Calculated properties

Crystal; Symmetry; Case; Functional; Remark; Result; expt.
AuAgBaS2; Cmme, No. 67; -; optPBE-vdW; -; calculated lowest direct band-gap energy E_dir 0.766 eV; -
gamma-InSe; R3m, No. 160; -; HSE06+D3(BJ); -; calculated lowest direct band-gap energy E_dir 1.153 eV; smallest direct gap = 1.35 eV (rhombohedral)
MgSiF6; Fm-3m; -; SCAN+rVV10; -; calculated lowest direct band-gap energy E_dir 8.489 eV; -
KF2H; P63/mmc, No. 194; -; DFT (r2SCAN); -; calculated lowest direct band-gap energy E_dir 7.388 eV; -
AuBa2P; Fm-3m, No. 225; biaxially strained by -1.5% in the (111) plane; hybrid DFT (HSE06); -; calculated lowest direct band-gap energy E_dir 1.306 eV; -
BeCaBaSb2; Cmc21, No. 36; biaxially strained by -0.8% in the (100) plane; DFT-PBEsol; doubtful: the gap is so narrow that the bands may be crossed or inverted; calculated lowest direct band-gap energy E_dir 0.260 eV; -
Ga3AlCa4O10; Fmm2, No. 42; -; hybrid DFT (HSE06); -; calculated lowest direct band-gap energy E_dir 4.414 eV; -
Ge2BiGaTe5; Cm, No. 8; -; hybrid DFT (HSE06); -; "calculated lowest direct band-gap energy E_dir 0.688 eV; hole eff. mass (directional harmonic avg.) 0.160 m0"; -
Pb4SeTe3; Cmmm, No. 65; -; hybrid DFT (HSE06); -; calculated lowest direct band-gap energy E_dir 0.738 eV; -
Sn3Pb3S4Se2; P3m1, No. 156; uniaxially strained by +2% along [0001], zero transverse strain; vdW-DF3-opt2; -; calculated lowest direct band-gap energy E_dir 0.357 eV; -
ZnNaAs; P63mc, No. 186; -; QSGW; -; calculated lowest direct band-gap energy E_dir 1.324 eV; -
CuAu-ordered AlCuSe2; -; -; r2SCAN+D3(BJ)-ATM; -; calculated lowest direct band-gap energy E_dir 1.595 eV; AlCuSe2 (I-42d): band gap = 2.61 eV (diffuse reflectance)
Al2CO; R-3m, No. 166; ε_biax = +3% in the (11-20) plane, all other strains zero; hybrid DFT (HSE06); -; "calculated lowest direct band-gap energy E_dir 1.382 eV; E(ε) − E(0) 25.54 meV atom⁻¹; direction-averaged in-plane stress σip (positive for tension) 12.79 GPa"; -
beta-BeO; -; -; DFT (r2SCAN); -; calculated lowest direct band-gap energy E_dir 8.078 eV; BeO (wurtzite, P63mc): band gap = 10.5 eV (approximate value)
Cs2K2ZnBi2; R-3m; -; SOGGA; -; calculated lowest direct band-gap energy E_dir 0.753 eV; -
NbTaSb2O10; Amm2, No. 38; -; N12; -; calculated lowest direct band-gap energy E_dir 3.116 eV; -
Be4MgS2Se3; Imm2, No. 44; in the CdBe4S2Se3 lattice; hybrid DFT (HSE06); -; calculated lowest direct band-gap energy E_dir 3.565 eV; -
Bi2BaS4; R-3m, No. 166; -; hybrid DFT (HSE06); -; calculated lowest direct band-gap energy E_dir 1.670 eV; -
V2MoO8; Cmm2; +2% uniaxial strain along [001]; AK13; -; calculated lowest direct band-gap energy E_dir 1.793 eV; -
Zn3CaTe4; Pm, No. 6; -; HSEsol+SOC; -; calculated lowest direct band-gap energy E_dir 1.561 eV; -
BaB2HfO6; R-3, No. 148; ε_[11-20] = -1%, uniaxial; hybrid DFT (HSE06); -; "calculated lowest direct band-gap energy E_dir 6.789 eV; E(ε) − E(0) 0.721 meV atom⁻¹; axial stress under uniaxial loading (tensile positive) -1.732 GPa"; -
CsH2N; P1, No. 1; -; DFT (LDA); -; calculated lowest direct band-gap energy E_dir 1.723 eV; -
Al3In2P5; I-4m2, No. 119; in the In2Al3As5 lattice; hybrid DFT (HSE06); -; calculated lowest direct band-gap energy E_dir 2.054 eV; -
Nb2CaO6; C2/m, No. 12; -; hybrid DFT (HSE06); -; calculated lowest direct band-gap energy E_dir 5.245 eV; -